Simulation summary

crystal	space group	system	theory	remark	result	experiment
Sn2Ge3Si3	R3m	-	SevenNet-0 (machine-learned potential)	-	isotropic shear modulus μ (Hill approximation) 14.57 GPa; isotropic Young's modulus in the Voigt–Reuss–Hill (VRH) scheme 40.06 GPa; elastic modulus C11 75.14 GPa; elastic modulus C12 42.66 GPa; elastic modulus C13 40.27 GPa; elastic modulus C33 85.05 GPa	-
GaAl2N3	P63mc	biaxial ε∥ = +1%, (0001) plane	SCAN+rVV10	-	mean atomic volume 11 Å³ per atom	-
AlWN3	Ama2	-	TASK	-	directional harmonic mean hole mass ⟨1/mh*⟩⁻¹ 1.594 mₑ	-
cristobalite-type boron arsenate	I-4	-	G0W0+BSE	-	lowest direct exciton binding energy 1.820 eV; first bright exciton energy EX 6.673 eV; refractive index n at 589 nm with electron-hole interaction 1.706	refractive index = 1.68 (tetragonal, at 589 nm)
BaZnTe2O7	Ama2	-	r2SCAN+D3(BJ)+SOC	-	mean atomic volume 14 Å³ per atom	volume = 14.12 Å³/atom (296 K, diffraction)
CsRbCa2Sb2	P4mm	-	PBEsol	-	elastic modulus C33 29.22 GPa; elastic modulus C44 5.92 GPa; Poisson's ratio νH in the Hill approximation 0.286; longitudinal acoustic velocity (polycrystalline average) 2.926 km/s; transverse acoustic velocity vT in polycrystalline form 1.601 km/s; Debye temperature ΘD from the average sound velocity 154.5 K	-
HfRuFe4	F-43m	-	r2SCAN	-	formation energy -0.2 eV atom⁻¹	-
AlPSiS	P3m1	-	r2SCAN+D3(BJ)	-	calculated lowest direct bandgap 2.311 eV	-
La2YO3	P-3m1	-	TM	-	mean atomic volume 16 Å³ per atom	-
infinite-layer CaCuO2	-	ε_[100] = -2%, uniaxial	rev-vdW-DF2	-	lowest optical phonon frequency at Γ (imaginary shown as negative) 123.2 cm^-1	-
Ca4Au4BiSb3	P-43m	-	HSE06	-	lowest optical phonon frequency at Γ (imaginary shown as negative) 51.27 cm^-1	-
NbTiPd2Cu2Al2	P-4m2	-	PET-MAD-S 1.6 (machine-learned potential)	-	elastic modulus C44 74.45 GPa; Poisson's ratio νH in the Hill approximation 0.373; longitudinal acoustic velocity (polycrystalline average) 5.305 km/s; transverse acoustic velocity vT in polycrystalline form 2.385 km/s; Debye temperature ΘD from the average sound velocity 328.4 K	-
In5Al2As4Bi3	R3m	-	r2SCAN+D3(BJ)	-	mean density of states in a window of roughly ±0.4 eV centred on EF 0.067 states/eV per atom	-
Ag2CdSiSe4	I-42m	-	HSE06	-	formation energy -0.5 eV atom⁻¹	-
AuAlS2	I-42d	-	N12	-	directional harmonic mean hole mass ⟨1/mh*⟩⁻¹ 0.791 mₑ; Γ-point frequency of the computational cell's topmost phonon branch 447.5 cm^-1	-
RbSnInF6	P1	-	PET-MAD-S 1.6 (machine-learned potential)	doubtful	formation energy -2.7 eV atom⁻¹	-
Na2Zn2PAs	P-6m2	-	WC	-	mean atomic volume 21 Å³ per atom	-
Zr6Mn2FeRh3	Cmmm	-	AM05	-	calculated band gap 0.0 eV	-
In3Ga2Al2P7	I-4m2	-	PET-OMAD-S (machine-learned potential)	-	incompressibility 73 GPa	-
pyrite-type zinc peroxide	-	-	r2SCAN	-	formation energy -0.9 eV atom⁻¹	formation enthalpy = -300 kJ/mol, or -1.04 eV/atom
MgScCu2	Fm-3m	-	PBEsol	-	Debye temperature ΘD from the average sound velocity 373.3 K	-
Cs2RbKH4	Cmmm	-	HSE06	-	formation energy -0.2 eV atom⁻¹	-
LaHgHfAs3	P21/m	-	r2SCAN	-	lowest optical phonon frequency at Γ (imaginary shown as negative) 36.03 cm^-1	-
HP3-silicon disulfide	-	ε_[110] = +1.5%, uniaxial	r2SCAN	-	mean atomic volume 22 Å³ per atom	unstrained SiS2 (I-42d): volume = 21.34 Å³/atom (diffraction)
YPt4CuGa2	P4/mmm	using the YRh4CuGa2 cell parameters	HISS+SOC	-	calculated band gap 0.0 eV	-
RuCuP	F-43m	-	SOGGA	-	elastic modulus C44 71.61 GPa; Poisson's ratio νH in the Hill approximation 0.353; longitudinal acoustic velocity (polycrystalline average) 6.185 km/s; transverse acoustic velocity vT in polycrystalline form 2.947 km/s; Debye temperature ΘD from the average sound velocity 418.7 K	-
AuCu4Ag	F-43m	using the AuCu4In cell parameters	PBEsol	-	mean density of states in a window of roughly ±0.2 eV centred on EF 0.336 states/eV per atom	-
RbLi2YCl6	R-3	-	r2SCAN	-	mean atomic volume 29 Å³ per atom	-
HfTiN2O	I4mm	-	MS2	-	calculated band gap 1.4 eV	-
Y3BiO4Se2	Amm2	-	HSE06	-	Γ-point frequency of the computational cell's topmost phonon branch 602.7 cm^-1; Bi2O2Se–Y2O2Se mixing energy (I4/mmm endmembers as reference) 1.631 meV atom⁻¹	-
VRh3	R-3m	-	HISS	-	calculated band gap 0.0 eV	-
Cs3KAu2AsP	Pm	-	r2SCAN+SOC	-	calculated lowest direct bandgap 1.082 eV	-